HSE06 run on C₁₈H₁₉I₂FeN₆O₃S₂ (Cc) finished: theoretical band gap = 1.9 eV
PBEsol run on Mg2LaTaO6 (R-3), +3% uniaxial strain along [11-20], other dimensions held finished: theoretical band gap = 4.1 eV
r2SCAN+rVV10 run on Ti₈PdAuZn₂ (I4/mmm) finished: theoretical band gap = 0.0 eV
HSE06 run on Pb2S3 (P21/c) finished: theoretical band gap = 0.5 eV
HSE06+D3(BJ) run on Au₂ClF₃ (C2), strained +1.8% in shear between [001] and [010] finished: theoretical band gap = 0.4 eV
B1WC run on carborundum (SiC) (P3m1), -2% uniaxial strain parallel to [1-100] finished: theoretical band gap = 2.4 eV [experimental value: unstrained SiC (hexagonal, P63mc): band gap = 2.86 eV (single crystal)]
HSE12s run on ThSi2-type BaGe2 (I41/amd) finished: theoretical band gap = 0.0 eV [experimental value: BaGe2 (orthorhombic, Pnma): band gap = 1.0 eV]
PBEsol+DMFT run on FeMnPt₃Ni (P4mm), 4 GPa (remark: not the ground state) finished: theoretical band gap = 0.0 eV
HSE06 run on Ti₅C₂N₃ (Immm), (001) in-plane biaxial strain of -3% finished: theoretical band gap = 0.0 eV
HSE06 run on MgMn₂NbO₆ (P1) finished: theoretical band gap = 2.8 eV
DD-RSH-CAM run on CsSrBi (P4/nmm), 3 GPa finished: theoretical band gap = 1.9 eV
HISS run on Co3Zn2B2 (Cmmm), spins alternating (001) planes (remark: doubtful: the cell isn't fully relaxed) finished: theoretical band gap = 0.0 eV
MS1 run on W₅Mo₄ (I4/mmm) finished: theoretical band gap = 0.0 eV
HSE12s run on delafossite InAgO2 (R-3m), +1.12% shear strain between [1-100] and [11-20] finished: theoretical band gap = 1.8 eV [experimental value: unstrained InAgO2 (R-3m): band gap = 2.0 eV]
TASK run on C₁₈H₈N₄O₂ (P2₁/c), 4 GPa finished: theoretical band gap = 1.2 eV
HSE06 run on NbWB₂ (Amm2) finished: theoretical band gap = 0.0 eV
PBEsol run on Sc₂Ni₂S₇ (Fd-3m) finished: theoretical band gap = 0.0 eV
HSE06 run on Mg₂PbZnS₄ (P3m1), at the lattice parameters of Mg₂HgZnS₄ finished: theoretical band gap = 2.2 eV
PBEsol run on AuBiTe (C2/c), (001) in-plane biaxial strain of +2.4% (remark: doubtful: it relaxed to a cell whose proportions differ from the given one's by over 8%) finished: theoretical band gap = 0.0 eV
HSE06 run on LaNiAl (C2/m) finished: theoretical band gap = 0.0 eV [experimental value: LaNiAl (phase not stated): band gap = 0 eV (a metal, no gap)]
HSE06+D3 run on C₆H₅IN₂ (P-1), 4 GPa finished: theoretical band gap = 2.1 eV
HISS run on MgCu₂O₃ (Cmmm) finished: theoretical band gap = 0.0 eV [experimental value: MgCu2O3 (Pmmn): band gap = 1.0 eV]
PBEsol+D3(BJ) run on C20H12As4S4 (C2/c) finished: theoretical band gap = 1.1 eV
WC run on Mg₂Cu₄SiGeS₆Se₂ (Cm), 5 GPa finished: theoretical band gap = 1.2 eV